Mg2PdAg (space group P4/mmm) / DFT-PBE (remark: without LO-TO splitting) / top zone-centre optical mode 270 1/cm
Ba₂GaTaO₆ (space group P4/mmm, #123), +2.4% isotropic strain within the (100) plane / PBE+rVV10L / cell volume per atom 14.1 Å³/atom
zirconium germanate (ZrGeO₄) (space group Pmn2₁, #31), -1.5% isotropic strain within the (100) plane / PET-OMAD-S (machine-learned potential) / cell volume per atom 10.8 Å³/atom; vs lab value: unstrained ZrGeO4 (I41/a): volume = 10.41 Å³/atom (diffraction)
Fe₃Ga₃N₄Cl₄ (space group Imm2, #44), +1.6% isotropic strain within the (001) plane / DFT-PBEsol / a 6.498 Å / b 6.582 Å / unit cell dimension c 9.553 Å / density 4.670 g/cm³ / mean nearest-neighbor separation 2.045 Å / shortest N nearest-neighbour distance 1.900 Å
Hf2ZrSiO8 (space group I-4m2), -1.5% biaxial strain in the (001) plane / DFT-PBEsol / electron band mass 0.56 m₀
MoRe (space group Cmm2) / DFT-PBE / a 3.134 Å / b 4.424 Å / unit cell dimension c 13.31 Å / density 15.24 g/cm³ / mean nearest-neighbor separation 2.708 Å / shortest Mo–X distance (X any atom) 2.711 Å
RuNiSi₄ (space group R3̄m, #166), 5 GPa / DFT-PBEsol / (V − V_0)/V_0 -2.805 %
Zn₂Bi (space group P6/mmm, #191) / DFT-PBEsol / cell volume per atom 20.3 Å³/atom
rock-salt PbTe (space group Fm-3m) / DFT-PBE / heat of formation -0.41 eV per atom; vs lab value: formation enthalpy = -70.7 kJ/mol (298 K)
MgCdZrGeO₆ (space group R3, #146) / DFT-r2SCAN / heat of formation -2.52 eV per atom
AlAg (space group R3̄m, #166) / DFT (LDA) / DOS within ~0.2 eV of E_F 0.323 states/eV per atom / average v_F 10.10 10⁵ m/s
ordered WS₀.₇₅Se₁.₂₅ (space group P3m1, #156), -1% isotropic strain within the (0001) plane / GFN1-xTB (tight binding) (remark: doubtful: it relaxed to a cell whose proportions differ from the given one's by over 8%) / calculated band-gap energy 1.35 eV
lead(II) oxide (PbO), sheet / DFT-PBEsol / ionization energy 4.69 eV
2H-Si₀.₅Ge₀.₅ / RPBE / incompressibility 68 GPa
CrMnSb₂ (space group Pnnm, #58) / SevenNet-l3i5 (machine-learned potential) / shear modulus (VRH average) 33.34 GPa / Young's modulus E in the Hill approximation 86.31 GPa / Voigt-Reuss-Hill Poisson ratio ν_VRH 0.294 / speed of sound (longitudinal, polycrystalline) 3.968 km s⁻¹ / polycrystalline shear wave velocity 2.143 km s⁻¹ / Debye temperature (elastic) 262.2 K
Ge₂SiC (space group P3m1, #156), 16 GPa / LAK / calculated band-gap energy 0.00 eV
silver telluride (Ag₂Te) (space group I4/mmm, #139) / DFT-r2SCAN / incompressibility 55 GPa; vs lab value: Ag2Te (monoclinic beta-Ag2Te, P21/c): bulk modulus = 66.48 GPa (powder, 300 K, high-pressure XRD)
CaPd5 (space group P6/mmm), on the lattice of SrPd5 / DFT-PBE / calculated band-gap energy 0.00 eV
LiFeTiO₄ (space group Imma, #74) / DFT-r2SCAN / magnetic moment per atom 0.00 Bohr magnetons per atom; vs lab value: LiFeTiO4 (spinel, Fd-3m): saturation moment per atom = 0.02 μB (quenched from 1000 °C)
scandium tantalate (ScTaO₄) (space group I4̄m2, #119) / DFT-PBEsol (remark: without LO-TO splitting) / top zone-centre optical mode 676 1/cm
Zr₃GeO₈ (space group Pmm2, #25) / SevenNet-0 (machine-learned potential) (remark: without LO-TO splitting) / top zone-centre optical mode 796 1/cm
Ag₆ZnSn (space group Pmm2, #25) / DFT-PBEsol / a 4.674 Å / b 5.827 Å / unit cell dimension c 5.012 Å / density 10.11 g/cm³ / mean nearest-neighbor separation 2.842 Å / shortest Ag nearest-neighbour distance 2.813 Å
Au4PF (space group P-43m) / r2SCANh / calculated E_g (direct) 1.373 eV
YSe2VO8 (space group Aem2) / DFT-r2SCAN / magnetic moment per atom 0.00 Bohr magnetons per atom
SnZnPCl, sheet / DFT-PBEsol (remark: doubtful) / ionization energy 4.83 eV
Ga₂AlN₃ (space group Cm, #8), -1.5% isotropic strain within the (001) plane / DFT-PBEsol / electron band mass 0.23 m₀
ordered Zn₂Ge₀.₅Si₀.₅O₄ (space group I4̄, #82), uniaxial [001] strain of +1.5% / DFT-PBE / electron band mass 0.30 m₀
LiBeP (space group P4/nmm, #129) / PET-OMAD-S (machine-learned potential) / cell volume per atom 12.8 Å³/atom; vs lab value: volume = 13.15 Å³/atom (diffraction)
TaSiC₂ (space group P6₃mc, #186), uniaxial [11̄00] strain of -1.5% / DFT-PBEsol / cell volume per atom 12.1 Å³/atom
HAlO₂, sheet, uniaxial strain of +1.2% in the sheet plane, transverse to the shortest primitive vector / DFT-PBEsol / calculated band-gap energy 4.37 eV
RbZn₄As₃ (space group P4/mmm, #123), -1.5% isotropic strain within the (001) plane / revPBE+D3(BJ) (remark: doubtful: the gap is so narrow that the bands may be crossed or inverted) / calculated band-gap energy 0.11 eV; vs lab value: unstrained RbZn4As3 (P4/mmm): band gap = 0.58 eV (polycrystal, Arrhenius fit of intrinsic resistivity above 595 K)
cubic CsHgCl3 (space group Pm-3m), +1.5% uniaxial strain along [110], other dimensions held / DFT-PBE / mean nearest-neighbor separation 2.932 Å / shortest Hg nearest-neighbour distance 2.700 Å / longest center-to-vertex distance in the Hg coordination polyhedron 2.721 Å